Calculated properties

M-type TaLuO4 by RPBE => relative energy E_rel (reference: Pc structure) -27.14 meV per atom
rutile SnO2 (space group P42/mnm), -1.2% biaxial strain in the (110) plane by SevenNet-l3i5 (machine-learned potential) => strain energy 5.302 meV per atom, average in-plane stress (tensile positive) -5.765 GPa
rhombohedral lead cadmium tin telluride Pb2Cd2SnTe5 (space group R3m) by DFT-r2SCAN => formation energy from the elements -0.41 eV atom⁻¹
cubic intermetallic Ag2NiSn (space group F-43m), -1% uniaxial deformation along [001] by LAK => calculated band-gap energy 0.00 eV
tetragonal intermetallic FePt2 (space group I4/mmm), in the unit cell of FeNi2 by DFT-PBEsol => DOS near EF (about ±0.2 eV) 1.141 states/eV per atom, mean magnitude of the group velocity on the Fermi surface 4.388 10⁵ m/s, spin polarisation of the electronic states near the Fermi level 29.43 %, maximum atom-resolved spin moment 1.590 μ_B
FeZnAsCl (space group Cm) by PBE+D3(BJ) (remark: doubtful) => DOS near EF (about ±0.4 eV) 0.721 states/eV per atom
CoNi3B2 (space group Fmm2), +1% uniaxial strain along [001] by DFT-PBEsol => cell length a 4.173 angstrom, unit-cell parameter b 6.930 angstrom, c-axis lattice parameter 7.035 angstrom, calculated density 8.378 g cm⁻³, average nearest-neighbour interatomic distance 2.101 angstrom, shortest Co nearest-neighbour distance 2.096 angstrom
hexagonal V3Au2S6Te (space group P-62m), in the unit cell of Ag2V3S6Te by DFT-r2SCAN => average nearest-neighbour interatomic distance 2.402 angstrom, mean Au-site bond distance (CN = 2) 2.531 angstrom
rhombohedral lead iron hafnium oxide PbFe2HfO6 (space group R3) by PET-OMat-S (machine-learned potential) => single-crystal elastic constant C44 42.73 GPa, Voigt-Reuss-Hill Poisson ratio ν_VRH 0.323, longitudinal wave velocity of the polycrystalline aggregate 5.052 km/s, isotropic aggregate VS 2.583 km/s, Debye temperature from elastic constants 371.5 K
Sn3GeSSe7, sheet, +1% in-plane biaxial strain by DFT-PBE => calculated smallest direct gap 0.608 eV
monoclinic palladium nickel germanide PdNi3Ge4 (space group Pm), -2.4% (010) biaxial strain, out-of-plane dimension fixed by DFT (LDA) => DOS near EF (about ±0.2 eV) 0.259 states/eV per atom, strain energy 17.32 meV per atom, average in-plane stress (tensile positive) -9.215 GPa
rhombohedral aluminum oxide Al6O (space group R-3m) by DFT-PBEsol => cell volume per atom 21.5 A^3/atom
ordered In0.5Ga0.5S, sheet, -1% in-plane biaxial strain by DFT-PBE (remark: doubtful) => electron affinity 4.28 eV
Pt2Pd2GeSi3 (space group Pm), -2.25% uniaxial strain along [010] by rSCAN => DOS near EF (about ±0.2 eV) 0.272 states/eV per atom
Ge2PBr, sheet, -2% biaxial strain in its plane by DFT-PBEsol => electron affinity 4.23 eV
CaSe (space group Fm-3m), on the lattice of CaS by revPBE => calculated smallest direct gap 2.888 eV [measured: unstrained CaSe (Fm-3m): smallest direct gap 4.9 eV (at an unstated temperature)]
MgZnSi (space group P-6m2) by PET-MAD-S 1.6 (machine-learned potential) (remark: doubtful: it relaxed to a cell whose proportions differ from the given one's by over 8%) => cell volume per atom 18.0 A^3/atom
trigonal ordered Mg0.375Zn0.625O (space group P3m1), P3m1 ordering, 12% unlike pairs by PBEsol+D3(BJ) (remark: doubtful: it includes the strain energy of another functional's geometry) => relative energy vs. the P3m1 ordering with 25% heteroatomic pairs 1.277 meV per atom
monoclinic Mg3GeO4 (space group Cm) by DFT-r2SCAN (remark: doubtful: it includes the strain energy of another functional's geometry) => formation energy from the elements -2.41 eV atom⁻¹
tetragonal zinc tin oxide ZnSnO2 (space group P4mm) by PBE+D3 => orientationally averaged effective hole mass (harmonic average) 0.993 m_e
rhombohedral yttrium scandium aluminum nitride Y2ScAlN4 (space group R3m) by DFT-PBEsol (remark: without LO-TO splitting) => highest optical phonon frequency at Γ 637 cm-1
tetragonal intermetallic W3Ni2 (space group P4/mmm) by revTPSS => calculated band-gap energy 0.00 eV
Rb2WCl6 (space group Fm-3m) by DFT-PBE => Voigt-Reuss-Hill Poisson ratio ν_VRH 0.289, longitudinal wave velocity of the polycrystalline aggregate 2.211 km/s, isotropic aggregate VS 1.204 km/s, Debye temperature from elastic constants 129.2 K
CoNiCu (space group C2), -4.5% biaxial strain in the (010) plane, other dimensions held by AM05 => DOS near EF (about ±0.2 eV) 1.113 states/eV per atom, spin polarisation of the electronic states near the Fermi level -70.99 %, maximum atom-resolved spin moment 1.452 μ_B, strain energy 83.31 meV per atom, average in-plane stress (tensile positive) -31.34 GPa
monoclinic ordered Cd0.5Zn0.5Te (space group Cm) by DFT-PBEsol => cell volume per atom 31.0 A^3/atom
tetragonal Rb2Cs2Cl3Br (space group P4mm), biaxial ε∥ = -0.8%, (100) plane by DFT-PBE => total (electronic + ionic) dielectric constant 10.2
orthorhombic lead niobium tin oxide Pb2NbSnO6 (space group Pmm2) by DFT-PBEsol (remark: doubtful: it includes the strain energy of another functional's geometry) => formation energy from the elements -1.84 eV atom⁻¹
monoclinic VTa4CN4 (space group Cm), under uniaxial strain of +3% in the [001] direction, other dimensions fixed by DFT-r2SCAN => average nearest-neighbour interatomic distance 2.189 angstrom, shortest C nearest-neighbour distance 2.191 angstrom, longest C bond length in the first coordination shell 2.245 angstrom
TiSiSe4 (space group P2) by DFT-PBE => cell volume per atom 37.0 A^3/atom
rhombohedral copper gallium oxide CuGaO2 (space group R3m), pressure: 1.5 GPa by DFT-PBE => cell volume per atom 12.4 A^3/atom [measured: CuGaO2 (R-3m) at ambient pressure: volume 11.32 Å³/atom (diffraction)]
SrPbZr2O6 (space group Pmm2) by DFT-PBE => calculated band-gap energy 3.38 eV
trigonal hafnium zirconium titanium nitride HfZrTiN3 (space group P3m1) by DFT (LDA) => DOS near EF (about ±0.2 eV) 0.337 states/eV per atom